Task: estimate the r²SCAN+rVV10 result for GeInSe (R-3m, no. 166).
Answer: hole effective mass in the ab plane 1.3 m_0 and hole effective mass along [001] 0.076 m_0

Q: What does DFT-r2SCAN give for Cl4GdLa3O4 (Pmm2, no. 25)?
A: The hole effective mass along the b axis is 2.2 m_0, the effective hole mass parallel to a is 2.2 m_0 and the hole effective mass along [001] is 3.6 m_0.

Task: estimate the DFT-r2SCAN result for As4NiRh3Y2 (P-4m2, no. 115).
Answer: average atomic basin volume of yttrium from Bader analysis 15.5 Å3, average atomic basin volume of nickel from Bader analysis 13.8 Å3, average atomic basin volume of rhodium from Bader analysis 18.8 Å3 and average atomic basin volume of arsenic from Bader analysis 18.2 Å3

Task: estimate the DFT-r2SCAN result for P4Pd6Y (P-6m2, no. 187).
Answer: shortest Pd–P bond length 2.35 Å and shortest Y–P bond length 2.98 Å

Q: What does DFT-r2SCAN give for HfMg4Pt15 (P4/mmm, no. 123)?
A: The shortest Mg–Pt bond length is 2.76 Å, the closest Pt–Pt contact distance is 2.77 Å and the shortest Hf–Pt bond length is 2.79 Å.

Task: estimate the r²SCAN+U result for Bi2FeO6Sr (R3, no. 146).
Answer: Pugh's ratio B/G 3.89, longitudinal speed of sound 4.53 km s⁻¹, transverse wave speed cT 1.98 km s⁻¹, average speed of sound 2.24 km s⁻¹, characteristic Debye temperature Θ 272 K and amorphous limit of the lattice thermal conductivity 0.79 W/(m·K)

Task: estimate the DFT-r2SCAN result for Sc4Rh2Ir (R-3m).
Answer: ρλ along the worst axis 16.3 ×10⁻¹⁶ Ω m²

Task: estimate the DFT-r2SCAN result for SSeZn2 (P-4m2, no. 115).
Answer: Pugh's ratio B/G 2.19, longitudinal speed of sound 4.92 km s⁻¹, transverse wave speed cT 2.62 km s⁻¹, average speed of sound 2.93 km s⁻¹, characteristic Debye temperature Θ 316 K and amorphous limit of the lattice thermal conductivity 0.74 W/(m·K)

Q: What does DFT-r2SCAN give for In2Pd9Sb (P4/mmm, no. 123)?
A: The DOS(EF) is 0.53 per eV per atom.

Task: estimate the r²SCAN+rVV10 result for AmCl6Fr2 (I4/mmm, no. 139).
Answer: ΔEf -2.19 eV per atom

Q: What does r²SCAN+rVV10 give for H2KS4 (P1, no. 1)?
A: The electron effective mass along an axis tilted 2 degrees from [110] is 0.82 m_0 and the electron effective mass along an axis tilted 32 degrees from [1−10] is 19 m_0.

Q: What does r²SCAN with spin–orbit coupling give for AlO4RbTi (Pna21, no. 33)?
A: The hole-band spin splitting is 0.00 meV and the CB spin splitting is 0.00 meV.

Task: estimate the r²SCAN+rVV10 result for AuBa3Ni (C2/m, no. 12).
Answer: N(EF) with SOC 0.79 per eV per atom

Q: What does r²SCAN+rVV10 give for AgKSe3Zr (P21/m, no. 11)?
A: The calculated smallest direct gap is 0.80 eV.

Q: What does DFT-r2SCAN give for Au6LaZn6 (Immm, no. 71)?
A: The elastic constant C11 is 158 GPa, the elastic constant C12 is 86.2 GPa, the elastic constant C13 is 73.7 GPa, the elastic constant C22 is 199 GPa, the elastic constant C23 is 88.6 GPa and the elastic constant C33 is 139 GPa.

Q: What does r²SCAN+rVV10 shifted to the HSE06 gap give for Cs4F2Se (Cmcm, no. 63)?
A: The refractive index n along [100] at λ = 589 nm is 1.87, the index of refraction along b at a wavelength of 589 nm is 1.90 and the nc(589 nm) is 1.87.

Q: What does DFT-r2SCAN give for GeLaPd (I41md, no. 109)?
A: The shortest Pd–Ge bond length is 2.49 Å and the shortest La–Ge bond length is 3.27 Å.

Q: What does DFT-r2SCAN give for AgCrS2 (R3m, no. 160)?
A: The mean-field ordering temperature is 114 K, the TCW is 114 K and the magnon bandwidth W is 35 meV.
Experiment gives it a Curie-Weiss temperature of -55 K.

Q: What does r²SCAN+rVV10 give for C19H11Br2NO (P-1)?
A: The average atomic basin volume of carbon from Bader analysis is 10.3 Å3, the average atomic basin volume of hydrogen from Bader analysis is 6.7 Å3, the average atomic basin volume of oxygen from Bader analysis is 18.1 Å3, the average atomic basin volume of nitrogen from Bader analysis is 11.7 Å3 and the average atomic basin volume of bromine from Bader analysis is 36.1 Å3.

Task: estimate the DFT-r2SCAN result for CaScSn6 (P4/mmm, no. 123).
Answer: 450 nm reflectance 72 %, 550 nm reflectance 76 %, 633 nm reflectance 76 % and 650 nm reflectance 76 %

Q: What does DFT-r2SCAN give for In3Zr (I4/mmm, no. 139)?
A: The electron occupation of the 4d subshell per zirconium atom is 3.3, the barycentre of the filled part of the Zr 4d band referenced to the Fermi energy is -2.04 eV, the electron occupation of the 5s subshell per indium atom is 1.1, the barycentre of the filled part of the In 5s band referenced to the Fermi energy is -5.94 eV, the electron occupation of the 5p subshell per indium atom is 2.0 and the barycentre of the filled part of the In 5p band referenced to the Fermi energy is -3.67 eV.

Task: estimate the DFT-r2SCAN result for NbNi2Rh (Pmmn, no. 59).
Answer: average interband contribution to Im(ε) in the 800–2500 nm range 48

Q: What does r²SCAN+U+rVV10 give for CaCs2FeI6 (C2/m, no. 12)?
A: The shortest Fe–I bond length is 2.88 Å, the shortest Ca–I bond length is 3.06 Å and the shortest Cs–I bond length is 4.05 Å.

Q: What does DFT-r2SCAN give for Dy5Mg24 (I-43m, no. 217) (remark: 4f levels left out)?
A: The calculated bandgap energy is 0.00 eV.

Q: What does DFT-r2SCAN give for Pd7Y (Fm-3m, no. 225)?
A: The imaginary part of the dielectric constant due to interband transitions at 3 eV is 10 and the imaginary part of the dielectric constant due to interband transitions at 5 eV is 9.0.

Task: estimate the DFT-r2SCAN result for FeLaN2 (P3121, no. 152).
Answer: hole effective mass in the ab plane 4.8 m_0 and hole effective mass along [001] 3.9 m_0

Q: What does r²SCAN+U give for Tl2CoF4 (C2/m)?
A: The average spin moment per Co atom including induced moments is 3 μ_B.

Task: estimate the DFT-r2SCAN result for Sr2Mg3Pd4 (Cmce).
Answer: volume-normalized absorption cross section of a small nanosphere in water (400–700 nm) 28 μm²/μm³ and volume-normalized absorption cross section of a small nanosphere in water (700–1350 nm) 5.3 μm²/μm³

Task: estimate the DFT-r2SCAN result for Ga2Mg7Pd2 (C2/m, no. 12).
Answer: cell volume per atom 18.4 Å3/atom

Task: estimate the r²SCAN shifted to the HSE06 gap result for Ca2N3V (Cmc21, no. 36).
Answer: n(0) 2.39, high-frequency dielectric constant ε∞ 5.71, real part of the complex refractive index at 589 nm 2.55, Δn(λ → ∞) 0.113, birefringence value (Δn) at λ = 589 nm 0.126 and Abbe coefficient 11

Q: What does r²SCAN+rVV10 give for Mg(ClO4)2·4H2O (C2/m, no. 12)?
A: The shortest H–O bond length is 0.97 Å, the shortest Cl–O bond length is 1.43 Å and the shortest Mg–O bond length is 2.00 Å.

Q: What does DFT-r2SCAN give for B2CaS4 (P21/c, no. 14)?
A: The calculated smallest direct gap is 3.14 eV.